PtSe2 (P-3m1): calculated and measured properties

Lattice thermal conductivity at 300 K
- calculated, Boltzmann equation in PET-MAD, on a structure that the potential relaxed and DFT didn't, by the Boltzmann equation in a learned potential: 35.56 W/(m K)
- lab: 39.3 W/(m K) (thermal conductivity, in the basal plane, 119 nm thick flake, from Eg mode, optothermal Raman)
- lab: 38.9 W/(m K) (thermal conductivity, in the basal plane, 42 nm thick flake, from Eg mode, optothermal Raman)
- lab: 4.6 W/(m K) (thermal conductivity, give or take 0.7, along c, at room temperature, by frequency-domain thermoreflectance, on a bulk crystal)

Lattice constant c
- calculated, r2SCANh: 5.917 Å
- calculated, PBE+D3: 4.826 Å
- calculated, MS2: 5.974 Å
- calculated, r2SCAN+D3: 5.235 Å
- calculated, vdW-DF2: 5.697 Å
- calculated, SCAN: 5.797 Å
- calculated, DFT-LDA: 4.767 Å
- calculated, r2SCAN meta-GGA: 5.831 Å
- calculated, revPBE+D3: 4.684 Å
- calculated, optB88-vdW: 5.133 Å
- calculated, DFT (PBEsol): 4.85 Å
- calculated, r2SCAN+rVV10: 5.271 Å
- calculated, BEEF-vdW: 5.994 Å
- calculated, revTPSS: 5.313 Å
- lab: 5.081 Å (Cd(OH)2 type, 293 K, X-ray powder diffraction)

Density
- calculated, r2SCAN meta-GGA: 8.4 g/cm³
- lab: 9.53 g/cm³

Lattice constant a
- calculated, rev-vdW-DF2: 3.784 Å
- calculated, PBE+D3: 3.772 Å
- calculated, r2SCANh: 3.7 Å
- calculated, rVV10: 3.833 Å
- calculated, DFT (PBEsol): 3.76 Å
- calculated, OFR2: 3.734 Å
- calculated, BEEF-vdW: 3.771 Å
- calculated, optB88-vdW: 3.796 Å
- calculated, DFT-LDA: 3.742 Å
- calculated, r2SCAN meta-GGA: 3.717 Å
- calculated, HSEsol: 3.694 Å
- calculated, MS2: 3.698 Å
- calculated, r2SCAN+D3: 3.729 Å
- calculated, SCAN: 3.697 Å
- lab: 3.72 Å (CdI2 type (C6))

Volume
- calculated, r2SCAN+D3: 21.02 Å³/atom
- calculated, OFR2: 20.97 Å³/atom
- calculated, MS2: 23.58 Å³/atom
- calculated, r2SCAN meta-GGA: 23.26 Å³/atom
- calculated, SCAN: 22.88 Å³/atom
- calculated, r2SCAN+D4: 21.56 Å³/atom
- calculated, r2SCANh: 23.39 Å³/atom
- calculated, vdW-DF2: 24.72 Å³/atom
- calculated, DFT (PBEsol): 19.83 Å³/atom
- calculated, revPBE+D3: 19.1 Å³/atom
- calculated, vdW-DF3-opt2: 20.42 Å³/atom
- calculated, DFT-LDA: 19.26 Å³/atom
- calculated, BEEF-vdW: 24.61 Å³/atom
- calculated, optB86b-vdW: 20.6 Å³/atom
- lab: 20.18 Å³/atom (diffraction)